DFT results

orthorhombic Co₄CuNi₃ (Pmmm, No. 47); DFT (LDA); net magnetization 1.00 μ_B/atom
FeCO3 (R-3c), at 5 GPa; LAK; net magnetization 0.80 μ_B/atom
NaMnBi (P4/nmm), +0.75% biaxial strain in the (110) plane; DFT-r2SCAN; net magnetization 0.00 μ_B/atom
HfNbV2O8 (C2/m), +2.4% biaxial strain in the (100) plane; RPBE; net magnetization 0.25 μ_B/atom
monoclinic BaFe₂I₂P₂ (C2/m, No. 12), with the lattice vectors of BaFe₂P₂Br₂; PBEsol+U; net magnetization 0.60 μ_B/atom
cubic BaFeO₃ (Pm-3m, No. 221); DFT-r2SCAN; net magnetization 0.80 μ_B/atom [lab value: saturation moment per atom = 0.7 μB (cubic perovskite, powder, in a saturating field, magnetisation)]
TiGa2 (P6/mmm); DFT-PBE; net magnetization 0.15 μ_B/atom
cubic perovskite SrCrO3 (Pm-3m); optB88-vdW; net magnetization 0.00 μ_B/atom
rhombohedral MnS₃Sn (R3, No. 146); DFT-HSE06; net magnetization 0.60 μ_B/atom
orthorhombic B₂FeMn (Pmc2₁, No. 26); DFT-PBEsol; net magnetization 0.77 μ_B/atom [lab value: B2FeMn (alloy, Pnma): saturation moment per atom = 0.6816 μB (magnetometry)]
hexagonal trinickel aluminide (P-6m2, No. 187); DFT-PBEsol; net magnetization 0.08 μ_B/atom [lab value: Ni3Al (L12, Pm-3m): saturation moment per atom = 0.0575 μB]
CuV2As2O10 (P21/c); DFT-r2SCAN; net magnetization 0.07 μ_B/atom